Pt2ZnAg [P4/mmm] by MACE-MPA-0 (machine-learned potential) → elastic tensor component C44 67.75 GPa
tetragonal TiZrCu [I4mm] by GGA-PBE → computed bandgap 0.00 eV
tetragonal lead titanate, biaxially strained by -3.6% in the (001) plane by GGA-PBEsol → a-axis length 3.735 Å, c-axis lattice parameter 4.707 Å, mass density 7.663 g/cc, average nearest-neighbor distance 1.973 Å, minimum first-shell coordination distance d_min of Pb 2.465 Å, longest Pb–X distance (X = first-shell neighbor) 2.761 Å; vs measured: unstrained PbTiO3 (macedonite, tetragonal perovskite, P4mm): density 7.82 g/cm³; unstrained PbTiO3 (P4mm): a = 3.905, c = 4.156 Å (298 K, diffraction)
tetragonal Sr2RuTiO6 [P4/mmm], biaxially strained by +1.6% in the (001) plane by DFT-LDA (remark: doubtful) → largest local spin magnetic moment μ_spin 0.015 Bohr magnetons
Ca2FeSi2O7 [P-421m] by PBE+U → average volume per atom 13.5 Å^3/atom
monoclinic Sn2Si3GeP8 [Pm] by r²SCAN → mass density 3.362 g/cc, average nearest-neighbor distance 2.299 Å, a-axis length 9.799 Å, lattice constant b 3.714 Å, c-axis lattice parameter 9.849 Å, angle between the a and c axes of the conventional cell 117.8 degrees
TiFeO3 [R3c] by GGA-PBEsol → a-axis length 5.038 Å, c-axis lattice parameter 13.79 Å, mass density 4.985 g/cc, average nearest-neighbor distance 1.921 Å; vs measured: a = 5.123, c = 13.76 Å (powder diffraction), density 4.9 g/cm³ (wangdaodeite (LiNbO3 type))
rhombohedral Nb2CN [R-3m] by GGA-PBEsol → near-Fermi-level density of states (DOS, window half-width ≈ 0.4 eV) 0.423 states/eV per atom
h-boron nitride by PBE0 → computed minimum direct band gap 5.566 eV; vs measured: BN (hexagonal (h-BN), P63/mmc): smallest direct gap 6.45 eV (film, doped, 300 K, photocurrent excitation spectroscopy)
HfVS4, isolated sheet by DFT-LDA → near-Fermi-level density of states (DOS, window half-width ≈ 0.2 eV) 0.554 states/eV per atom, spin polarization near E_F 53.25 %, largest local spin magnetic moment μ_spin 0.772 Bohr magnetons
hexagonal diamond silicon [P63/mmc], +3.6% equibiaxial strain in (0001), other strain components zero by DFT-LDA → strain energy E_s 36.24 meV atom⁻¹, average in-plane normal stress (+ tensile, − compressive) 7.586 GPa
monoclinic Al5InN6 [P2/m] by GGA-PBEsol (remark: doubtful) → electron band mass 0.37 m_0
monoclinic Sr2MnZn2F10 [C2/m] by PBE+U → average volume per atom 13.7 Å^3/atom
monoclinic SnSi3O8 [C2/m], +2% strain applied along the [010] axis by DFT-LDA (remark: doubtful: it includes the strain energy of another functional's geometry) → strain energy E_s 8.806 meV atom⁻¹
trigonal Ga2AlP3 [P3m1], +1% strain applied along the [0001] axis by PBE0@PBE → computed minimum direct band gap 3.474 eV
monoclinic Rb2AuCuO2 [C2/m] by SevenNet-0 (machine-learned potential) → average volume per atom 26.0 Å^3/atom
Ti4NbN5 [I4/m], -1.5% biaxial strain in the (001) plane by GFN1-xTB (tight binding) → strain energy E_s 5.282 meV atom⁻¹, average in-plane normal stress (+ tensile, − compressive) -7.329 GPa
tetragonal PbCu2O2 [I41/amd] by mBJ → electron band mass 0.41 m_0
hexagonal Ni6AuHg [P-6m2] by PET-OMat-S (machine-learned potential) → average volume per atom 12.9 Å^3/atom
cubic MgAu4Sn [F-43m] by MACE-MPA-0 (machine-learned potential) (remark: without LO-TO splitting) → ω_max(Γ) 192 cm-1
cubic perovskite yttrium orthoaluminate by rSCAN → hole conductivity effective mass (directional harmonic mean) 0.749 m_0
cubic europium telluride [Fm-3m] by RPBE+U → net spin moment 3.50 μB/atom
Cd3B2Ge3C2 [P-6m2] by GGA-PBE → E_f 0.89 eV/atom
orthorhombic SrNiGa3 [Cmcm] by GGA-PBE → average volume per atom 19.6 Å^3/atom